Task: estimate the MACE-MPA-0 (machine-learned potential) result for Ni$_{2}$Si (P$\bar{6}$2m, hexagonal).
Answer: shear modulus (Hill average) 75.14 GPa, Young's modulus (Hill average) 199.7 GPa, elastic constant C11 311.8 GPa, elastic constant C12 165.5 GPa, elastic constant C13 160.4 GPa and elastic constant C33 204.6 GPa
Experiment gives Ni2Si (Pnma) a Young's modulus of 160.88 GPa.

Q: What does HSE06 hybrid DFT give for Ca$_{3}$Bi$_{3}$As$_{2}$PS$_{3}$ (Cm, monoclinic)?
A: The shear modulus (Hill average) is 34.31 GPa, the Young's modulus (Hill average) is 84.87 GPa, the Poisson's ratio (Hill average) is 0.237, the longitudinal speed of sound in a polycrystal is 4.225 km/s, the transverse speed of sound in a polycrystal is 2.482 km/s and the elastic Debye temperature is 278.5 K.

Q: What does PET-OMAD-S (machine-learned potential) give for chalcopyrite MgSiAs$_{2}$?
A: The shear modulus (Hill average) is 23.42 GPa, the Young's modulus (Hill average) is 62.15 GPa, the elastic constant C11 is 89.67 GPa, the elastic constant C12 is 44.64 GPa, the elastic constant C13 is 52.67 GPa and the elastic constant C33 is 64.47 GPa.

Task: estimate the PET-OMAD-S (machine-learned potential) result for Hf3Ti2In (Cmmm).
Answer: shear modulus (Hill average) 36.82 GPa, Young's modulus (Hill average) 98.20 GPa, Poisson's ratio (Hill average) 0.334, longitudinal speed of sound in a polycrystal 3.760 km/s, transverse speed of sound in a polycrystal 1.879 km/s and elastic Debye temperature 232.0 K

Q: What does MACE-MPA-0+D3(BJ) (machine-learned potential) give for SnGeSe$_{4}$ (C2/c, monoclinic)?
A: The shear modulus (Hill average) is 15.61 GPa, the Young's modulus (Hill average) is 39.41 GPa and the Poisson's ratio (Hill average) is 0.263.

Q: What does PET-OMat-S (machine-learned potential) give for AgSn$_{2}$Sb (R$\bar{3}$m, rhombohedral)?
A: The shear modulus (Hill average) is 16.74 GPa, the Young's modulus (Hill average) is 44.52 GPa, the elastic constant C11 is 68.32 GPa, the elastic constant C12 is 28.92 GPa, the elastic constant C13 is 35.53 GPa and the elastic constant C33 is 55.70 GPa.

Q: What does PET-OMat-S (machine-learned potential) give for Pt$_{7}$Cu$_{5}$ (C2/m, monoclinic)?
A: The shear modulus (Hill average) is 57.07 GPa, the Young's modulus (Hill average) is 156.1 GPa, the Poisson's ratio (Hill average) is 0.368, the longitudinal speed of sound in a polycrystal is 4.081 km/s, the transverse speed of sound in a polycrystal is 1.867 km/s and the elastic Debye temperature is 258.5 K.

Task: estimate the MACE-MPA-0 (machine-learned potential) result for PtNi$_{3}$Ge$_{4}$ (Pm, monoclinic).
Answer: shear modulus (Hill average) 48.54 GPa, Young's modulus (Hill average) 128.8 GPa and Poisson's ratio (Hill average) 0.327

Q: What does PET-OMat-S (machine-learned potential) give for Zr$_{3}$CN$_{2}$ (P$\bar{6}$m2, hexagonal)?
A: The shear modulus (Hill average) is 136.8 GPa, the Young's modulus (Hill average) is 340.6 GPa, the elastic constant C11 is 420.2 GPa, the elastic constant C12 is 130.7 GPa, the elastic constant C13 is 109.1 GPa and the elastic constant C33 is 465.1 GPa.

Task: estimate the r2SCAN meta-GGA result for rock-salt CaSe (Fm$\bar{3}$m, cubic).
Answer: shear modulus (Hill average) 36.13 GPa, Young's modulus (Hill average) 88.05 GPa, elastic constant C11 116.8 GPa, elastic constant C12 19.79 GPa, elastic constant C44 29.63 GPa and Poisson's ratio (Hill average) 0.218

Q: What does PET-OMat-S (machine-learned potential) give for La2Pt8Cu2AlGa3 (Pm)?
A: The shear modulus (Hill average) is 35.75 GPa, the Young's modulus (Hill average) is 98.17 GPa, the highest zone-centre vibration of the computed cell is 301.8 cm⁻¹, the energy of mixing from LaPt4CuAl2 and LaPt4CuGa2 in the R-3m structure is -0.483 meV/atom, the Poisson's ratio (Hill average) is 0.373 and the longitudinal speed of sound in a polycrystal is 3.706 km/s.

Task: estimate the PET-OMat-S (machine-learned potential) result for Ba$_{3}$Mg$_{2}$In$_{7}$ (R$\bar{3}$m, rhombohedral).
Answer: shear modulus (Hill average) 24.46 GPa, Young's modulus (Hill average) 58.66 GPa, elastic constant C11 69.16 GPa, elastic constant C12 11.61 GPa, elastic constant C13 15.48 GPa and elastic constant C33 68.96 GPa

Task: estimate the MACE-MPA-0 (machine-learned potential) result for γ-Ni$_{2}$SiO$_{4}$.
Answer: shear modulus (Hill average) 112.2 GPa, Young's modulus (Hill average) 292.8 GPa, elastic constant C11 396.8 GPa, elastic constant C12 175.9 GPa, elastic constant C44 113.5 GPa and Poisson's ratio (Hill average) 0.304
Measurements on it find a shear modulus of 106 GPa (spinel, single crystal, 298 K), a C11 of 366 GPa (spinel, single crystal, 298 K), a C12 of 155 GPa (single crystal, 293 K, Brillouin spectroscopy) and a C44 of 106 GPa (spinel, single crystal, 298 K). Measurements on Ni2SiO4 (olivine, Pnma) find a Poisson's ratio of 0.29 (single crystal, 298 K, Hill average of single-crystal constants, Brillouin scattering).

Q: What does r2SCAN meta-GGA give for LiCu2TaS4 (P-42m)?
A: The shear modulus (Hill average) is 15.04 GPa, the Young's modulus (Hill average) is 37.68 GPa, the elastic constant C11 is 85.45 GPa, the elastic constant C12 is 12.25 GPa, the elastic constant C13 is 3.91 GPa and the elastic constant C33 is 37.84 GPa.

Task: estimate the SevenNet-l3i5 (machine-learned potential) result for Hf$_{3}$ZrNi$_{4}$Ga$_{2}$Sb$_{2}$ (C2, monoclinic).
Answer: shear modulus (Hill average) 37.99 GPa, Young's modulus (Hill average) 104.1 GPa, highest zone-centre vibration of the computed cell 229.9 cm⁻¹, energy of mixing from Zr2Ni2GaSb and Hf2Ni2GaSb in the I-42d structure 0.449 meV/atom, Poisson's ratio (Hill average) 0.370 and longitudinal speed of sound in a polycrystal 4.435 km/s

Q: What does MACE-MPA-0 (machine-learned potential) give for La$_{2}$AlGaO$_{6}$ (P2$_{1}$/c, monoclinic)?
A: The shear modulus (Hill average) is 90.96 GPa, the Young's modulus (Hill average) is 232.0 GPa, the highest zone-centre vibration of the computed cell is 681.0 cm⁻¹, the energy of mixing from LaGaO3 and LaAlO3 in the Pnma structure is 5.022 meV/atom, the Poisson's ratio (Hill average) is 0.276 and the longitudinal speed of sound in a polycrystal is 6.622 km/s.

Task: estimate the MACE-MPA-0 (machine-learned potential) result for GaAlPSb (Cm, monoclinic).
Answer: shear modulus (Hill average) 33.42 GPa, Young's modulus (Hill average) 86.22 GPa, Poisson's ratio (Hill average) 0.290, Vickers hardness (empirical estimate) 5.046 GPa, longitudinal speed of sound in a polycrystal 5.219 km/s and transverse speed of sound in a polycrystal 2.838 km/s

Q: What does PET-OMat-S (machine-learned potential) give for La2RuCo3 (P63/mmc)?
A: The shear modulus (Hill average) is 12.74 GPa, the Young's modulus (Hill average) is 36.51 GPa, the elastic constant C11 is 109.5 GPa, the elastic constant C12 is 83.73 GPa, the elastic constant C13 is 83.23 GPa and the elastic constant C33 is 99.62 GPa.

Task: estimate the PET-OMat-S (machine-learned potential) result for TaNbCr$_{2}$Mo$_{8}$ (C2/m, monoclinic).
Answer: shear modulus (Hill average) 95.96 GPa, Young's modulus (Hill average) 253.0 GPa, highest zone-centre vibration of the computed cell 276.4 cm⁻¹, energy of mixing from NbCrMo4 and TaCrMo4 in the Cmmm structure 0.041 meV/atom, Poisson's ratio (Hill average) 0.318 and longitudinal speed of sound in a polycrystal 5.935 km/s

Task: estimate the PET-OMat-S (machine-learned potential) result for VRh$_{4}$Pt$_{4}$ (I4/mmm, tetragonal).
Answer: shear modulus (Hill average) 122.2 GPa, Young's modulus (Hill average) 314.5 GPa, elastic constant C11 413.8 GPa, elastic constant C12 130.8 GPa, elastic constant C13 188.7 GPa and elastic constant C33 367.0 GPa

Task: estimate the PET-OMat-S (machine-learned potential) result for Cr$_{5}$Mn (C2/m, monoclinic).
Answer: shear modulus (Hill average) 113.7 GPa, Young's modulus (Hill average) 280.6 GPa, Poisson's ratio (Hill average) 0.235, longitudinal speed of sound in a polycrystal 6.575 km/s, transverse speed of sound in a polycrystal 3.872 km/s and elastic Debye temperature 566.0 K

Q: What does HSE06 hybrid DFT give for BaY2O4 (Fd-3m)?
A: The shear modulus (Hill average) is 36.98 GPa, the Young's modulus (Hill average) is 99.98 GPa, the elastic constant C11 is 142.7 GPa, the elastic constant C12 is 97.41 GPa, the elastic constant C44 is 51.35 GPa and the Poisson's ratio (Hill average) is 0.352.
When BaY2O4 (orthorhombic, Pnma) is measured, the Young's modulus is 108 GPa.

Q: What does MACE-MPA-0 (machine-learned potential) give for Fe3As (P63/mmc)?
A: The shear modulus (Hill average) is 22.27 GPa, the Young's modulus (Hill average) is 62.84 GPa, the elastic constant C11 is 188.5 GPa, the elastic constant C12 is 132.7 GPa, the elastic constant C13 is 62.30 GPa and the elastic constant C33 is 180.7 GPa.

Task: estimate the GGA-PBEsol result for Na$_{2}$LaSbTe$_{2}$S$_{2}$ (P2/m, monoclinic).
Answer: shear modulus (Hill average) 19.90 GPa, Young's modulus (Hill average) 49.77 GPa, highest zone-centre vibration of the computed cell 220.9 cm⁻¹, Poisson's ratio (Hill average) 0.251, longitudinal speed of sound in a polycrystal 3.622 km/s and transverse speed of sound in a polycrystal 2.090 km/s

Q: What does PET-OMat-S (machine-learned potential) give for MgCu$_{2}$SiS$_{2}$Se$_{2}$ (Fmm2, orthorhombic)?
A: The shear modulus (Hill average) is 26.98 GPa, the Young's modulus (Hill average) is 71.36 GPa, the Poisson's ratio (Hill average) is 0.323, the longitudinal speed of sound in a polycrystal is 5.045 km/s, the transverse speed of sound in a polycrystal is 2.581 km/s and the elastic Debye temperature is 314.1 K.

Q: What does PET-OMat-S (machine-learned potential) give for CoNi5PdSb (I212121)?
A: The shear modulus (Hill average) is 57.34 GPa, the Young's modulus (Hill average) is 154.7 GPa, the highest zone-centre vibration of the computed cell is 256.8 cm⁻¹, the energy of mixing from CoNi6Sb and CoPd6Sb in the P4/mmm structure is 21.09 meV/atom, the Poisson's ratio (Hill average) is 0.349 and the longitudinal speed of sound in a polycrystal is 5.069 km/s.

Q: What does GGA-PBEsol give for LaHO$_{2}$ (P2$_{1}$/m, monoclinic)?
A: The shear modulus (Hill average) is 39.49 GPa, the Young's modulus (Hill average) is 103.8 GPa, the Poisson's ratio (Hill average) is 0.315, the longitudinal speed of sound in a polycrystal is 5.164 km/s, the transverse speed of sound in a polycrystal is 2.686 km/s and the elastic Debye temperature is 380.2 K.

Q: What does PET-MAD-S 1.6 (machine-learned potential) give for Sr$_{2}$Ag$_{2}$In (P4/mbm, tetragonal)?
A: The shear modulus (Hill average) is 13.96 GPa, the Young's modulus (Hill average) is 36.86 GPa, the elastic constant C11 is 41.78 GPa, the elastic constant C12 is 31.08 GPa, the elastic constant C13 is 27.92 GPa and the elastic constant C33 is 50.08 GPa.

Q: What does GGA-PBEsol give for BaCa2ZnSe4 (Cmcm)?
A: The shear modulus (Hill average) is 23.51 GPa, the Young's modulus (Hill average) is 60.37 GPa and the Poisson's ratio (Hill average) is 0.284.

Q: What does MACE-MPA-0 (machine-learned potential) give for VAl5 (P6322)?
A: The shear modulus (Hill average) is 57.09 GPa, the Young's modulus (Hill average) is 145.1 GPa, the elastic constant C11 is 177.1 GPa, the elastic constant C12 is 73.99 GPa, the elastic constant C13 is 61.35 GPa and the elastic constant C33 is 200.9 GPa.

Task: estimate the PET-OMat-S (machine-learned potential) result for Mo3W3Si2 (R32).
Answer: shear modulus (Hill average) 148.2 GPa, Young's modulus (Hill average) 374.6 GPa, highest zone-centre vibration of the computed cell 320.3 cm⁻¹, energy of mixing from Mo3Si and W3Si in the Pm-3n structure -0.365 meV/atom, Poisson's ratio (Hill average) 0.264 and longitudinal speed of sound in a polycrystal 6.098 km/s

Task: estimate the MACE-MPA-0 (machine-learned potential) result for Ti2NiSi2 (P4/mbm).
Answer: shear modulus (Hill average) 87.75 GPa, Young's modulus (Hill average) 223.9 GPa, elastic constant C11 253.1 GPa, elastic constant C12 105.9 GPa, elastic constant C13 133.9 GPa and elastic constant C33 247.3 GPa